Computed values

At the AM05 level, V<sub>2</sub>NbTiTa<sub>2</sub>C<sub>4</sub> (Pm) shows a heat of formation of -0.64 eV per atom.
At the BLYP+D3 level, 2H β-GaSe shows a lowest zone-centre optic mode frequency (negative when imaginary) of 26.57 cm-1.
According to DFT-PBE, the yttrium aluminum nitride YAlN<sub>2</sub> (R-3m) (lattice parameters set to YScN<sub>2</sub> values) has a hole effective mass (harmonic mean over directions) of 0.397 mₑ.
According to DFT-r2SCAN, B1 HfC has a D(E) averaged from about 0.2 eV below to about 0.2 eV above E<sub>F</sub> of 0.120 states/eV per atom.
At the PET-OMat-S (machine-learned potential) level, the indium aluminum nitride In<sub>3</sub>Al<sub>5</sub>N<sub>8</sub> (P3m1) (+1.5% shear deformation between [1-100] and [0001]) shows a strain energy of 0.652 meV atom⁻¹ and a stress in shear of 1.082 GPa.
According to WC, the palladium platinum cobalt oxide Pd<sub>2</sub>PtCo<sub>3</sub>O<sub>6</sub> (C2/m) (10 GPa) has a D(E) averaged from about 0.4 eV below to about 0.4 eV above E<sub>F</sub> of 0.281 states/eV per atom.
At the PET-OMat-S (machine-learned potential) level, the strontium calcium titanium oxide SrCaTi<sub>2</sub>O<sub>6</sub> (P4/mmm) (5 GPa) shows a volume per atom of 11.7 Å³/atom.
At the DFT-PBEsol level, cubic Co<sub>3</sub>O<sub>4</sub> (ε<sub>biax</sub> = -2.25% in the (111) plane, all other strains zero) (remark: not the ground state; doubtful) shows a strain energy of 16.86 meV atom⁻¹.
At the RPBE level, Cu5NiSn2 (Amm2) (at 7.5 GPa) shows a DOS at the Fermi level of 0.371 states/eV per atom.
At the DFT-PBE level, the titanium platinum palladium silicide Ti<sub>4</sub>PtPd<sub>3</sub>Si<sub>8</sub> (Pm) (+1.2% shear deformation between [010] and [001]) shows a D(E) averaged from about 0.4 eV below to about 0.4 eV above E<sub>F</sub> of 0.488 states/eV per atom, a strain energy of 0.402 meV atom⁻¹ and a stress in shear of 0.715 GPa.
According to GW (G₀W₀@PBE), zinc-blende PbS has a calculated E<sub>gap</sub> of 1.14 eV. In experiments on PbS (Fm-3m), the band gap is 0.4 eV (bulk).
According to DFT-PBE, cubic TiPbO<sub>3</sub> (Pmmm prior to relaxation) (remark: without LO-TO splitting) has a top zone-centre optical mode of 462 cm-1. Experimentally, TiPbO3 (tetragonal perovskite, P4mm) has a highest zone-centre phonon of 626.8 cm⁻¹ (ceramic, 300 K, unpolarised Raman).
At the HSEsol level, the sodium manganese vanadium fluoride NaMnVF<sub>6</sub> (P4<sub>2</sub>nm) (under biaxial strain of +0.5% in the (001) plane) shows a net magnetic moment μ of 0.78 μ_B/atom.
At the PET-OMat-S (machine-learned potential) level, GeSi<sub>2</sub>C<sub>3</sub> (I-4m2) shows a heat of formation of -0.05 eV per atom.
According to DFT-PBE, the copper manganese chloride CuMnCl<sub>4</sub> (Cmmm) (remark: doubtful: it relaxed to a cell whose proportions differ from the given one's by over 8%) has a calculated E<sub>gap</sub> of 0.00 eV.
According to DFT-PBEsol, the chromium niobium nitride CrNbN<sub>2</sub> (R-3m) has a lattice constant a of 3.038 Å, a lattice parameter c of 14.15 Å, a ρ of 7.614 g/cc and a mean distance to the closest neighbouring atom of 2.086 Å.
At the PBE0@PBE level, CdPbGeS<sub>4</sub> (I-4) shows a calculated lowest direct bandgap of 3.846 eV.
According to DFT-PBE, the hafnium zirconium niobium oxide HfZr<sub>2</sub>NbO<sub>8</sub> (Pmm2) (-1.6% uniaxial deformation along [001]) has a lattice constant a of 3.607 Å, a unit cell dimension b of 3.607 Å, a lattice parameter c of 10.27 Å, a ρ of 7.231 g/cc, a mean distance to the closest neighbouring atom of 2.072 Å and a d<sub>min</sub>(Hf–first shell) of 2.074 Å.
At the GFN1-xTB (tight binding) level, 2H-SiGe (-1.2% uniaxial deformation along [11-20]) shows a calculated lowest direct bandgap of 1.088 eV.
According to SevenNet-0 (machine-learned potential), the lithium scandium fluoride LiScF<sub>4</sub> (R-3m) has a C44 of 34.71 GPa, a VRH Poisson's ratio of 0.312, a longitudinal acoustic velocity (polycrystalline average) of 5.472 km/s, an aggregate shear-wave velocity V<sub>S</sub> of 2.859 km/s and a Debye temperature (elastic) of 422.4 K.
At the DFT-PBEsol level, SnSi3 (P-4m2) shows a volume per atom of 23.2 Å³/atom.
According to MACE-MPA-0 (machine-learned potential), the cobalt nickel germanide CoNiGe<sub>2</sub> (Pmc2<sub>1</sub>) (-1% uniaxial deformation along [010]) has a strain energy of 0.371 meV atom⁻¹ and a uniaxial stress σ (positive in tension) of -0.882 GPa.
At the DFT-r2SCAN level, AlGaNP (Pmm2) shows a ρ of 3.889 g/cc, a mean distance to the closest neighbouring atom of 2.066 Å, a lattice constant a of 3.487 Å, a unit cell dimension b of 3.537 Å, a lattice parameter c of 4.906 Å and a mean bond length between the P site and its 6 nearest neighbours of 2.670 Å.
According to PBEsol+D3(BJ), the mercury zinc sulfide HgZnS<sub>2</sub> (Cm) (under biaxial strain of +1.5% in the (010) plane) has a volume per atom of 22.1 Å³/atom.